Simulation summary

r2SCAN + SOC run on MnIn2Cl2F2 in C2/m finished: μ_orb of Mn (spins ∥ [1 −0.06 0.31]) = 0.005 μB, μ_orb of Mn (spins ∥ [0.08 0.03 1]) = 0.003 μB
r2SCAN run on kesterite copper zinc silicon selenide finished: hole-polaron mass m_pol = 0.89 mₑ
r2SCAN+rVV10 run on Pm-3m NiAl(110) on Ia-3d Y3Al5O12(110) finished: interfacial dipole shift = 1.31 eV
PBEsol with Hubbard-I f levels run on Eu2ZnGe2OS6 in No. 113, on the r2SCAN structure finished: calculated energy band gap = 2.20 eV; vs experimental value: band gap = 2.35 eV (powder, diffuse reflectance)